First-principles data

Formula	Space group	expt.	Functional	Lattice constant a [Å]
vacancy-ordered double perovskite cesium hexabromotellurate(IV)	No. 225	a = 10.869 Å (powder, synchrotron X-ray diffraction)	revPBE	11.877
HoPt₃	No. 221	a = 4.058 Å (diffraction)	HSEsol	4.031